Calculated properties

Fe3GaSi2 (P6/mmm)
functional: r2SCAN
unit cell dimension a: 4.915 Å
unit-cell parameter c: 3.870 Å
density: 6.017 g/cm3
mean nearest-neighbor separation: 2.409 Å
smallest first-neighbour distance of silicon: 2.400 Å
distance from silicon to the furthest atom in its first coordination sphere: 2.400 Å

RbNaLiAs (R3m)
functional: HSE06
unit cell dimension a: 4.746 Å
unit-cell parameter c: 18.75 Å
density: 2.592 g/cm3
mean nearest-neighbor separation: 2.941 Å

half-Heusler TiIrSb (F-43m)
functional: r2SCAN
unit cell dimension a: 6.139 Å
density: 10.39 g/cm3
mean nearest-neighbor separation: 2.658 Å

ordered Ga0.5Al0.5As (P3m1)
functional: r2SCAN
unit cell dimension a: 4.000 Å
unit-cell parameter c: 6.589 Å
density: 4.485 g/cm3
mean nearest-neighbor separation: 2.454 Å
smallest first-neighbour distance of aluminum: 2.450 Å
distance from aluminum to the furthest atom in its first coordination sphere: 2.469 Å

SrBi5 (C2/m)
functional: PBEsol
unit cell dimension a: 8.576 Å
cell length b: 10.95 Å
unit-cell parameter c: 5.139 Å
density: 9.764 g/cm3
mean nearest-neighbor separation: 3.220 Å
mean interatomic distance between strontium and its 14 nearest neighbouring atoms: 3.714 Å

B2 CoGa (Pm-3m)
functional: r2SCAN
unit cell dimension a: 2.844 Å
density: 9.287 g/cm3
mean nearest-neighbor separation: 2.463 Å
observed: a = 2.878 Å (diffraction)

BaO3 (Aea2), under 5 GPa pressure
functional: r2SCAN
unit cell dimension a: 5.596 Å
cell length b: 7.231 Å
unit-cell parameter c: 6.109 Å
density: 4.979 g/cm3
mean nearest-neighbor separation: 1.742 Å
smallest first-neighbour distance of barium: 2.652 Å

rhombohedral barium metatitanate, under 4 GPa pressure
functional: PBEsol
unit cell dimension a: 5.585 Å
unit-cell parameter c: 6.849 Å
density: 6.278 g/cm3
mean nearest-neighbor separation: 2.073 Å
smallest first-neighbour distance of barium: 2.751 Å
distance from barium to the furthest atom in its first coordination sphere: 2.840 Å
observed: BaTiO3 (P4mm) at ambient pressure: density 6 g/cm³ (300 K); BaTiO3 (R3m) at ambient pressure: a = 5.656, c = 6.953 Å (diffraction)

SrRhGe3 (I4mm), at 2.5 GPa
functional: r2SCAN
unit cell dimension a: 4.416 Å
unit-cell parameter c: 10.05 Å
density: 6.918 g/cm3
mean nearest-neighbor separation: 2.593 Å
smallest first-neighbour distance of germanium: 2.407 Å
distance from germanium to the furthest atom in its first coordination sphere: 2.705 Å

ordered AlAs0.625Sb0.375 (R3m)
functional: r2SCAN
unit cell dimension a: 4.147 Å
unit-cell parameter c: 81.43 Å
density: 3.927 g/cm3
mean nearest-neighbor separation: 2.503 Å

B2PSb (R3m), uniaxial [11-20] strain of +2%
functional: r2SCAN
unit cell dimension a: 3.482 Å
unit-cell parameter c: 34.01 Å
density: 4.809 g/cm3
mean nearest-neighbor separation: 2.052 Å
smallest first-neighbour distance of antimony: 2.178 Å
distance from antimony to the furthest atom in its first coordination sphere: 2.292 Å

ScCoFeGe2 (I-4m2), biaxially strained by -0.75% in the (001) plane
functional: r2SCAN
unit cell dimension a: 3.857 Å
unit-cell parameter c: 9.771 Å
density: 6.968 g/cm3
mean nearest-neighbor separation: 2.419 Å
smallest first-neighbour distance of cobalt: 2.276 Å
distance from cobalt to the furthest atom in its first coordination sphere: 2.276 Å